{"formula": "zinc-blende Sn0.5Ge0.5", "xc": "GFN1-xTB (tight binding)", "volume per atom [Å³/atom]": 28}
{"formula": "intermetallic Mn2IrPd", "sg": "C2/m", "xc": "SevenNet-0 (machine-learned potential)", "remark": "doubtful: it relaxed to a cell whose proportions differ from the given one's by over 8%", "volume per atom [Å³/atom]": 13}
{"formula": "2H-tungsten diselenide", "xc": "vdW-DF-C09", "volume per atom [Å³/atom]": 20, "lab value": "volume 20.26 Å³/atom (diffraction)"}
{"formula": "BaNiF4", "sg": "Cmc21", "case": "-1.5% uniaxial strain along [100]", "xc": "PBEsol", "volume per atom [Å³/atom]": 14, "lab value": "unstrained BaNiF4 (Cmc21): volume 14.59 Å³/atom (296 K, diffraction)"}
{"formula": "ordered Ga0.5Al0.5Sb", "sg": "R3m", "xc": "PET-OMat-S (machine-learned potential)", "volume per atom [Å³/atom]": 30}
{"formula": "alpha-quartz silica", "sg": "P3221", "xc": "r2SCAN", "remark": "doubtful", "volume per atom [Å³/atom]": 13, "lab value": "volume 12.56 Å³/atom (diffraction)"}
{"formula": "InScN2", "sg": "P3m1", "xc": "PBE", "volume per atom [Å³/atom]": 15}
{"formula": "Cr3V3C4 (chromium vanadium carbide)", "sg": "P-3m1", "case": "at p = 5 GPa", "xc": "PBEsol", "volume per atom [Å³/atom]": 10}
{"formula": "Sn3Si3C4Ge2", "sg": "P3m1", "case": "+0.5% uniaxial strain along [1-100]", "xc": "rev-vdW-DF2", "volume per atom [Å³/atom]": 17}
{"formula": "ordered MoS0.5Te1.5", "sg": "P-3m1", "xc": "rev-vdW-DF2", "volume per atom [Å³/atom]": 23}
{"formula": "CuAu-ordered Ga0.5Al0.5N", "xc": "PBE+D3(BJ)", "volume per atom [Å³/atom]": 11}
{"formula": "Li2TaNbO6", "sg": "R-3", "case": "+2.4% biaxial strain in the (0001) plane", "xc": "MACE-MPA-0 (machine-learned potential)", "volume per atom [Å³/atom]": 11}
{"formula": "BaSrSnZrO6", "sg": "Pmmm", "xc": "SevenNet-0 (machine-learned potential)", "volume per atom [Å³/atom]": 15}
{"formula": "CrFeAl2Ge2 (chromium iron aluminum germanide)", "sg": "P-4m2", "case": "under biaxial strain of +3% in the (100) plane", "xc": "PBEsol", "volume per atom [Å³/atom]": 15}
{"formula": "ZrTiWSi6 (zirconium titanium tungsten silicide)", "sg": "P2", "case": "under biaxial strain of -0.75% in the (001) plane", "xc": "PET-OMAD-S (machine-learned potential)", "volume per atom [Å³/atom]": 14}
{"formula": "SnSi4C5", "sg": "P3m1", "case": "+4.5% uniaxial strain along [11-20]", "xc": "GFN1-xTB (tight binding)", "volume per atom [Å³/atom]": 12}